Simulation summary

Compound & Symmetry & System & measured & Theory & Remark & Result \\
\hline
Ti$_{3}$Ge$_{2}$N$_{2}$ & P$\bar{3}$m1 & - & - & r2SCAN & - & density 5.96 g/cm³; decomposition energy ΔE$_{d}$ (compound minus competing phases) 96 meV/atom; cohesive energy E$_{c}$ 5.70 eV per atom; density of states at the Fermi level 0.48 per eV per atom \\
Cs3Ba2TaO6 & C2/m & - & - & r2SCAN+rVV10 & - & shear elastic modulus 31 GPa; elastic modulus (E) 81 GPa \\
NbTe$_{2}$ (niobium ditelluride) & R$\bar{3}$c & - & - & r2SCAN+D4 & - & sliding energy barrier 1.12 meV/Å²; interlayer slip barrier (harder-to-shear interface if there are two) 1.12 meV/Å² \\
Al$_{3}$GaSb$_{3}$As (230) surface & Pmn2$_{1}$ & - & - & r2SCAN+rVV10 & - & E$_{surf}$ 0.71 J m⁻² \\
Ti9V15O56 & R3 & - & - & r2SCAN+U & the magnetic order is undecided & largest atomic magnetic moment 0.19 μB; μ$_{0M}$ 0.01 T; magnetic energy difference ΔE = E$_{other}$ − E$_{FM}$ (lowest-energy other order) 0.0 meV per magnetic atom \\
Hf$_3$N$_2$Pb(10$\bar{1}$2) surface & P6$_3$/mmc, No. 194 & - & - & r2SCAN & - & electron work function 3.49 eV \\
Cs$_4$Se$_3$Zn & P2$_1$/m, No. 11 & - & - & r2SCAN & - & net spin moment 0.00 μB per atom \\
Ir8Ge7B & Pm & (012) surface, slab: large & - & r2SCAN & - & E$_{ads}$ of H$_{2}$O (r2SCAN) -0.32 eV; E$_{ads}$ of NH$_{3}$ (r2SCAN) -1.07 eV; ΔE$_{ad}$(H$_{2}$O) − ΔE$_{ad}$(NH$_{3}$) from DFT with r²SCAN 0.76 eV \\
MoAs$_{2}$Se & P$\bar{1}$ & - & - & HSE06+D3 & - & net spin moment 0.00 μB per atom \\
Pd$_{17}$La$_{2}$Sr$_{5}$ & P$\bar{3}$m1 & - & - & r2SCAN & - & volume 19.7 Å³/atom \\
V$_{2}$HfO$_{6}$ (001) surface & C2/m & - & - & r2SCAN+U+rVV10 & - & ionization energy 5.39 eV \\
BaVB$_{2}$O$_{6}$ & R$\bar{3}$ & - & - & r2SCAN+U & - & computed VBM–CBM gap 1.07 eV \\
Sc$_{2}$Te$_{3}$ (scandium(III) telluride) & R$\bar{3}$m & - & Sc2Te3 (Fddd): volume 29.41 Å³/atom (298 K, diffraction) & r2SCAN+D4 & - & volume 30.2 Å³/atom \\
ZnMg$_{11}$Se$_{12}$ & P3m1 & - & - & r2SCAN+rVV10 & - & ΔH$_{f}$ -1.39 eV per atom \\
Sn$_{4}$Cu$_{5}$ & C2 & - & - & r2SCAN & - & ΔH$_{f}$ 0.04 eV per atom \\
Ta$_{2}$CSeS & P3m1 & - & - & r2SCAN+rVV10 & - & shear elastic modulus 57 GPa; elastic modulus (E) 137 GPa \\